Computed values

BaTiS$_3$ (barium titanium sulfide) (Cc, #9) | r²SCANh | V/N: 23.7 Å3/atom [expt.: BaTiS3 (P63/mmc): volume = 22.92 Å³/atom (diffraction)]